DFT results

PBEsol gives nickel disilicide in I4/mmm a cell volume per atom of 12.5 Å^3/atom. When NiSi2 (Fm-3m) is measured, the volume is 13.17 Å³/atom (diffraction).
PBEsol predicts that Sn3GeO4 in Cm (at 8 GPa) has a computed lowest direct bandgap of 1.374 eV.
PBEsol gives ordered Ga0.5In0.5N in R-3m (remark: without LO-TO splitting) a highest Γ-point phonon frequency of 562 cm⁻¹.
PBEsol gives Mg2PdZn in P4/mmm (uniaxial [110] strain of -1%) (remark: without LO-TO splitting) a highest Γ-point phonon frequency of 296 cm⁻¹.
LAK predicts that InVO3 in R3c has a D(E) averaged from about 0.2 eV below to about 0.2 eV above E_F of 0.074 states/eV per atom, a spin polarization ratio near the Fermi energy of 99.95 % and a largest on-site spin moment of 1.838 Bohr magnetons.
r2SCAN predicts that SnSiO4 in P2 has a direction-averaged hole mass m_h (harmonic mean) of 5.622 mₑ.
GFN1-xTB (tight binding) gives Sn6O in P-31m a single-crystal elastic constant C44 of 28.82 GPa.
r2SCAN+rVV10 predicts that AlB2N3 in Cm (at 12 gigapascals) has a computed lowest direct bandgap of 3.929 eV.